According to DFT (r2SCAN), Ge5Sb2Te5 (P3m1) has a formation energy of -0.02 eV per atom.
According to DFT (r2SCAN), Hg3W4S8 (R3m) has a formation energy of -0.69 eV per atom.
According to DFT (r2SCAN), AgHgVO4 (P21/c) has a formation energy of -1.44 eV per atom.
According to DFT (r2SCAN), Ca6Nb21C26 (Fm-3m) has a formation energy of -0.43 eV per atom.
According to DFT (r2SCAN), LaRu3Si2 (P6/mmm) has a formation energy of -0.69 eV per atom.
According to DFT (r2SCAN), La3Y2Hf5N10 (R-3m) has a formation energy of -1.87 eV per atom.
At the r2SCAN+rVV10 level, AgRhS2 (P3m1) shows a formation energy of -0.40 eV per atom.
According to DFT (r2SCAN), InAl3Sb4 (Pmc21) has a formation energy of -0.25 eV per atom.
According to hybrid DFT (HSE06), Sr4HfTi2O10 (Cmcm) has a formation energy of -3.26 eV per atom.
According to r2SCAN+rVV10, GeOF2 (Pnma) has a formation energy of -2.27 eV per atom.
At the DFT (r2SCAN) level, Ca4Ni3O10 (C2/m) shows a formation energy of -1.91 eV per atom.
At the r2SCAN+rVV10 level, Bi2MgO4 (P21/c) shows a formation energy of -1.81 eV per atom.
At the r2SCAN+rVV10 level, Mg3GeS4 (Pm-3m) shows a formation energy of -1.30 eV per atom.
According to r2SCAN+rVV10, Mg4Nb2O9 (P-3c1) has a formation energy of -3.05 eV per atom. In experiments on it, the formation enthalpy is -4424 kJ/mol (powder, DSC heat of reaction of MgO with Nb2O5).
At the DFT-PBEsol level, CsSc3Zr2N6 (P-3m1) shows a formation energy of -1.69 eV per atom.
At the DFT (r2SCAN) level, Sc2CS (R-3m) shows a formation energy of -1.55 eV per atom.
According to DFT (r2SCAN), ZrNi (Pnma) has a formation energy of -0.45 eV per atom. Measurements on ZrNi (Cmcm) find a formation enthalpy of -101 kJ/mol, or -0.5234 eV/atom (298 K, direct synthesis calorimetry).
At the DFT (r2SCAN) level, Rh4Pd2Pt (R3m) shows a formation energy of 0.01 eV per atom.
According to DFT (r2SCAN), In20Sn3N24 (P31m) has a formation energy of -0.02 eV per atom.
According to DFT (r2SCAN), Hf3WC4 (Cmmm) has a formation energy of -0.80 eV per atom.
According to DFT (r2SCAN), KZr8N4Te8 (R-3m) has a formation energy of -1.25 eV per atom.
At the DFT (r2SCAN) level, Hg3BeS4 (I-42m) shows a formation energy of -0.44 eV per atom.
According to DFT (r2SCAN), Fe6Ru7Ga (R-3) has a formation energy of -0.03 eV per atom.
At the r2SCAN+rVV10 level, AgMgAlS3 (Cc) shows a formation energy of -1.13 eV per atom.
According to r2SCAN+rVV10, MgAlSbTe (Pc) has a formation energy of -0.58 eV per atom.
According to DFT (r2SCAN), K8Na7MoC16 (Pm) has a formation energy of 0.20 eV per atom.
According to DFT (r2SCAN), USc6C6 (R-3) has a formation energy of -0.58 eV per atom.
At the r2SCAN+rVV10 level, NdSe2 (P21/c) shows a formation energy of -1.92 eV per atom.
At the DFT (r2SCAN) level, Fe2Co (P4/mmm) shows a formation energy of -0.17 eV per atom.
At the DFT (r2SCAN) level, ThCN (C2/m) shows a formation energy of -1.14 eV per atom.
According to DFT (r2SCAN), LaYSiPoO4 (Pbcm) has a formation energy of -3.12 eV per atom.
According to DFT (r2SCAN), Chevrel-phase SnMo6Se8 has a formation energy of -0.57 eV per atom.